1. Ge3Si2C (P3m1): GFN1-xTB (tight binding) (remark: without LO-TO splitting) highest zone-center phonon frequency 700 cm-1
2. VAu7 (Fm-3m): PET-OMat-S (machine-learned potential) (remark: without LO-TO splitting) highest zone-center phonon frequency 159 cm-1
3. LaH2F (P6/mmm): LDA (remark: doubtful; without LO-TO splitting) highest zone-center phonon frequency 1181 cm-1
4. Sc4O3Se3 (P2/m): SevenNet-0 (machine-learned potential) (remark: without LO-TO splitting) highest zone-center phonon frequency 484 cm-1
5. SnGeSi2O8 (P2/m): PBEsol (remark: without LO-TO splitting) highest zone-center phonon frequency 898 cm-1
6. InGaAl2Sb4 (P-4m2): PET-MAD-S 1.6 (machine-learned potential) (remark: without LO-TO splitting) highest zone-center phonon frequency 322 cm-1
7. TiNiSi2 (P4/mmm), +3% biaxial strain in the (001) plane, other dimensions held: LDA (remark: without LO-TO splitting) highest zone-center phonon frequency 391 cm-1
8. InGaAl2O6 (Cm), -1% biaxial strain in the (010) plane: PBEsol (remark: without LO-TO splitting) highest zone-center phonon frequency 800 cm-1
9. LuCoNiO4 (R3m): PET-OMat-S (machine-learned potential) (remark: without LO-TO splitting) highest zone-center phonon frequency 648 cm-1
10. Li2CaI4 (P-42m): PET-OMAD-S (machine-learned potential) (remark: without LO-TO splitting) highest zone-center phonon frequency 296 cm-1
11. SnO2 (R32): PET-OMAD-S (machine-learned potential) (remark: without LO-TO splitting) highest zone-center phonon frequency 841 cm-1; vs observed: SnO2 (P42/mnm): highest zone-centre phonon = 781 cm⁻¹ (Raman)
12. Au2HgSiTe4 (I-42m): MACE-MPA-0+D3(BJ) (machine-learned potential) (remark: without LO-TO splitting) highest zone-center phonon frequency 295 cm-1
13. rock-salt ScN (Fm-3m): AM05 (remark: without LO-TO splitting) highest zone-center phonon frequency 304 cm-1; vs observed: ScN (Fm-3m): highest zone-centre phonon = 340.7 cm⁻¹ (film, spectroscopic ellipsometry)
14. monoclinic HfO2 (P21/c): PBEsol (remark: without LO-TO splitting) highest zone-center phonon frequency 768 cm-1; vs observed: highest zone-centre phonon = 773 cm⁻¹ (Raman scattering)
15. InGaSSe (P-6m2), uniaxial strain ε = -2% along [1-100]: PBE+D3(BJ) (remark: without LO-TO splitting) highest zone-center phonon frequency 323 cm-1
16. Li2ScTaRh4 (R-3m): PET-OMat-S (machine-learned potential) (remark: without LO-TO splitting) highest zone-center phonon frequency 416 cm-1
17. willemite-II Si3N4 (I-43d): PBEsol (remark: without LO-TO splitting) highest zone-center phonon frequency 923 cm-1; vs observed: Si3N4 (beta, P63/m): highest zone-centre phonon = 1045 cm⁻¹ (ceramic, 300 K, micro-Raman)
18. CdZnSeTe (P3m1), +1.6% uniaxial strain along [11-20]: PET-OMAD-S (machine-learned potential) (remark: without LO-TO splitting) highest zone-center phonon frequency 183 cm-1
19. CaCrCl5 (C2/c): PET-OMat-S (machine-learned potential) (remark: without LO-TO splitting) highest zone-center phonon frequency 325 cm-1
20. InBr (Cmcm): LDA (remark: without LO-TO splitting) highest zone-center phonon frequency 108 cm-1
21. CoNiSi4 (P4/mmm), (001) biaxial strain, ε = -1%: GFN1-xTB (tight binding) (remark: without LO-TO splitting) highest zone-center phonon frequency 363 cm-1
22. MgCd (Fd-3m): PBE (remark: without LO-TO splitting) highest zone-center phonon frequency 242 cm-1
23. In3Sn (Cmmm), under biaxial strain of +1.5% in the (010) plane, other dimensions fixed: PET-OMAD-S (machine-learned potential) (remark: doubtful: it relaxed to a cell whose proportions differ from the given one's by over 8%; without LO-TO splitting) highest zone-center phonon frequency 105 cm-1
24. InAl2SbAs2 (Imm2): PET-OMat-S (machine-learned potential) (remark: without LO-TO splitting) highest zone-center phonon frequency 341 cm-1